At the DD-r²SCANH with spin-orbit coupling level, Rb$_{2}$AgAsCl$_{6}$ [Fm$\bar{3}$m] shows a calculated E$_{g}$ of 2.88 eV.

According to r2SCAN meta-GGA, Sr$_{5}$Ta$_{4}$O$_{15}$ [P$\bar{3}$c1] has an atomic volume of 13.3 Å³/atom.

According to r2SCAN meta-GGA, Ni$_{2}$B (dinickel boride) [Fm$\bar{3}$m] has an electrical resistivity of a square nanowire 8 nm wide at 300 K (r2SCAN) of 20.4 uOhm cm.

At the a learned potential, quasi-harmonic to first order, on a structure that the potential relaxed and DFT didn't level, Tb2MgPd [Fm-3m] shows an α$_{L}$ (directional avg., 300 K, ML potential) of 22.7 10⁻⁶/K, a mean Grüneisen constant at 300 K using a machine-learned force field of 2.67, a thermal pressure coefficient at 300 K from a machine-learning potential of 4.55 MPa/K, an a-axis CTE at 300 K (MLIP) of 22.7 10⁻⁶/K, an α$_{b}$ (300 K, MLIP) of 22.7 10⁻⁶/K and a linear thermal expansion coefficient α$_{c}$ at 300 K calculated with a machine learning interatomic potential of 22.7 10⁻⁶/K.

At the r2SCAN meta-GGA level, Na$_{3}$HO [R3c] shows a density of 1.82 g cm⁻³, a ΔE vs. competing phases of 48 meV atom⁻¹ and an E$_{coh}$ of 2.57 eV per atom.

According to r2SCAN meta-GGA, MgPt4In4 [R-3m] has an atomic volume of 18.6 Å³/atom.

At the r²SCAN, of the electrons alone, at long wavelengths level, TlCu$_{3}$S$_{2}$ [C2/m] shows a refr. index of 3.388 and a birefringence Δn of 0.215.

At the phonons alone in r²SCAN, at 300 K level, YScS2 [R-3m] shows an electron mean free path λ at 300 K (r2SCAN) of 3.3 nm.

According to r2SCAN meta-GGA, Na2BrCl5 [C2/m] has a r2SCAN electronic dielectric constant of 3.32.

At the r2SCAN meta-GGA level, LiMnO$_{4}$ (lithium permanganate) [Cmcm] shows an ε(0) of 7.8.

According to r²SCAN with independent particles and HSE06's gap, at 589 nm, Sn3O2F2 [P-421c] has a birefringence at 589 nm (if below the direct band gap) of 0.043 and a n at 589 nm (for ħω < direct E$_{g}$) of 2.02.

At the DFT (PBEsol) level, ScPtZn [Cmcm] shows a λ × mean-squared phonon energy of 96 meV², an ω$_{log}$ of 14.5 meV and a superconducting thermodynamic critical field B$_{c}$ at T = 0 K of 0 mT.

At the r2SCAN meta-GGA level, Sc$_{2}$TcH$_{2}$ [I4/mmm] shows an atomic volume of 12.4 Å³/atom.

At the r2SCAN meta-GGA level, Na2Au [P6/mmm] shows an atomic volume of 21.1 Å³/atom. As measured, Na2Au (I4/mcm) has a volume of 25.31 Å³/atom (diffraction).

According to r2SCAN meta-GGA, YHg [Pm-3m] has a net spin moment of 0.00 Bohr magnetons per atom.

According to DFT (PBE), Zn$_{3}$PI$_{3}$ [R3m] has a formation energy from the elements of -0.36 eV per atom.

At the r2SCAN meta-GGA level, RbNbMoO$_{6}$ [P2] shows a density of 4.89 g cm⁻³, a ΔE vs. competing phases of 33 meV atom⁻¹ and an E$_{coh}$ of 5.79 eV per atom.

According to r²SCAN, for the best-conducting or the mean polarisation, Ti$_{5}$Tc$_{2}$Zn [P4/mmm] (wavelength: 633, thickness: 10) has a lowest plasmon energy for the most conductive or the average polarisation of 15.26 eV.

At the r2SCAN meta-GGA level, LiCu$_{5}$Br$_{6}$ [P3m1] shows an electron DOS mass of 0.33 m_e, an effective electron mass m$_{n}$* in the direction of lowest mass of 0.34 m_e, an effective electron mass m$_{n}$* in the direction of largest mass of 0.36 m_e, an interband spacing to the next-higher band at the electron band edge of 0.84 eV, a DOS effective mass m$_{d}$* for holes of 3.28 m_e and a hole effective mass in the lightest direction of 1.50 m_e.

According to r2SCAN meta-GGA, La$_{3}$V$_{2}$N$_{6}$ [I4/mmm] has a net spin moment of 0.00 Bohr magnetons per atom.

At the r2SCAN meta-GGA level, CaCuBi [P6$_{3}$mc] shows an atomic volume of 24.8 Å³/atom.

At the r²SCAN+rVV10 level, Ba$_{2}$GaO$_{3}$F [I4mm] shows a density of 6.36 g cm⁻³ and an E$_{coh}$ of 5.40 eV per atom.

At the r²SCAN+rVV10 level, K$_{5}$Ba$_{2}$P$_{3}$ [P6$_{3}$/mmc] shows a formation energy from the elements of -0.68 eV per atom.

At the PBE, from the Fermi surface level, Cu$_{2}$PdGa [F$\bar{4}$3m] shows a directionally averaged Drude plasma energy of 8.26 eV.

According to r²SCAN+rVV10, Li$_{3}$Cu$_{2}$Si [P$\bar{3}$m1] has a net spin moment of 0.00 Bohr magnetons per atom.

According to r2SCAN meta-GGA, MgSn4O2(BO3)2 [P-4] has a formation energy from the elements of -1.88 eV per atom.

According to DFT (PBEsol), Li5Tl2 [R-3m] has an atomic volume of 18.1 Å³/atom. In the lab, Li5Tl2 (R-3m) shows a volume of 18.71 Å³/atom (diffraction).

At the r²SCAN+rVV10 level, YNiSb$_{2}$ [P4/nmm] shows a density of 7.40 g cm⁻³, a ΔE vs. competing phases of 66 meV atom⁻¹, an E$_{coh}$ of 4.48 eV per atom and a density of states at the Fermi energy of 0.55 per eV per atom.

At the r2SCAN meta-GGA level, HgMoO4 [C2/c] shows an electronic part of the relative permittivity (ε$_{el}$) of 4.95, a lowest optical phonon frequency at Γ of 64 cm⁻¹ and a frequency of the highest optical mode at the Γ point (LO–TO splitting included) of 960 cm⁻¹.

At the r2SCAN meta-GGA level, YIrB$_{2}$ [Pnma] shows an atomic volume of 12.5 Å³/atom.

According to HSE06 hybrid DFT, Ac$_{2}$MgHfO$_{6}$ [P2$_{1}$/c] has an atomic volume of 13.7 Å³/atom.

At the r2SCAN meta-GGA level, YCoIn$_{5}$ [P4/mmm] shows a density of 7.79 g cm⁻³, a ΔE vs. competing phases of 1 meV atom⁻¹, an E$_{coh}$ of 3.28 eV per atom and a density of states at the Fermi energy of 0.32 per eV per atom.